Crystal & Symmetry & Case & Functional & Remark & Result & experiment \\
\hline
La2S3 & Pnma & - & SCAN & - & calculated minimum direct energy gap 1.36 eV & La2S3 (γ, Th3P4-defect structure, I-43d): optical gap = 2.8 eV \\
ferroelectric tin hexathiohypodiphosphate & - & - & vdW-DF-cx & - & formation energy per atom -0.40 eV per atom & - \\
pyrite-type nickel diselenide & Pa$\bar{3}$ & - & revTPSS & - & lattice parameter a 5.850 Å & a = 5.96 Å (pyrite) \\
BaSm$_2$Ti$_4$O$_{12}$ & Pm & - & revPBE+D3 & - & lattice parameter a 12.192 Å; b-axis length 7.619 Å; cell length c 22.503 Å; β angle 90.37 deg & - \\
nickel & - & - & B3LYP & - & average volume per atom 11.2 Å³/atom & volume = 10.94 Å³/atom (diffraction) \\
lutetium lithium fluoride & I4$_1$/a & - & r2SCAN0 & - & calculated minimum direct energy gap 11.43 eV & band gap = 10.4 eV (scheelite, single crystal) \\
MoI2 & Cmce & - & r²SCAN & - & E$_{coh}$ 3.18 eV per atom & - \\
silver(I) iodate & Pca2$_1$ & - & PBE0 & - & calculated energy band gap 4.81 eV & band gap = 3.4 eV (approximate value) \\
monoclinic lanthanum(III) phosphate & - & - & r2SCAN+D3 & - & formation energy per atom -3.34 eV per atom & formation enthalpy = -1994 kJ/mol (powder, 298 K, oxide melt solution calorimetry) \\
tetragonal γ-lithium aluminium oxide & - & - & SCAN & - & average volume per atom 10.3 Å³/atom & volume = 10.52 Å³/atom (diffraction) \\
rock salt rubidium hydride & Fm$\bar{3}$m & at the r2SCAN+rVV10 geometry & RPA & - & formation energy per atom -0.28 eV per atom & formation enthalpy = -52.3 kJ/mol (powder, tabulated standard enthalpy of formation) \\
LaNi & Cmcm & - & GGA-PBEsol & - & formation energy per atom -0.29 eV per atom & formation enthalpy = -49.6 kJ/mol (CrB type) \\
Co$_3$Sn$_2$S$_2$ & R$\bar{3}$m & - & r2SCAN+rVV10 & - & average volume per atom 15.2 Å³/atom & volume = 15.54 Å³/atom (diffraction) \\
tetragonal CsAuCl$_3$ perovskite & - & - & rVV10 & - & average volume per atom 29.9 Å³/atom & volume = 30.49 Å³/atom (diffraction) \\
MgCu2-type lanthanum dialuminide & - & - & AM05 & - & lattice parameter a 8.048 Å & a = 8.18 Å (C15 (Cu2Mg type), diffraction) \\
orthorhombic dicalcium germanide & - & - & BEEF-vdW & - & average volume per atom 28.5 Å³/atom & Ca2Ge (P63mc): volume = 31.39 Å³/atom (diffraction) \\
monoclinic Li2ZrO3 & C2/c & - & GGA-PBE & - & average volume per atom 10.4 Å³/atom & - \\
cobaltous carbonate & R$\bar{3}$c & - & revPBE+D3 & D3 may have made this false & bulk modulus B 120 GPa & bulk modulus = 125 GPa \\
cubic cobalt diselenide & - & - & vdW-DF2 & - & average volume per atom 19.3 Å³/atom & volume = 16.76 Å³/atom (diffraction) \\
cubic potassium trifluorocobaltate(II) & - & - & B3LYP & - & formation energy per atom -2.79 eV per atom & - \\
cubic Laves phase TaCo$_2$ & - & - & r²SCAN & - & E$_{coh}$ 5.87 eV per atom & - \\
caesium triborate & P2$_1$2$_1$2$_1$ & - & SCAN & - & average volume per atom 13.4 Å³/atom & volume = 13.49 Å³/atom (diffraction) \\
V2GeC & P63/mmc & - & vdW-DF-cx & - & formation energy per atom -0.58 eV per atom & - \\
wurtzite GaN & P63mc & - & BEEF-vdW & - & bulk modulus B 164 GPa & bulk modulus = 187 GPa (wurtzite, high-pressure X-ray diffraction) \\